Benchmark for LuAu3Al7 (R-3c)

Volume: calculated: DFT-r2SCAN 17.61 Å³/atom; MACE-MPA-0 (machine-learned potential) 17.9 Å³/atom; DFT-PBE 18 Å³/atom; PET-OMat-S (machine-learned potential) 17.93 Å³/atom | expt.: 17.52 Å³/atom (diffraction)
Lattice constant a: calculated: DFT-r2SCAN 8.014 Å; DFT-PBE 8.07 Å | expt.: 7.991 Å (diffraction)
Lattice constant c: calculated: DFT-PBE 21.06 Å; DFT-r2SCAN 20.89 Å | expt.: 20.913 Å (diffraction)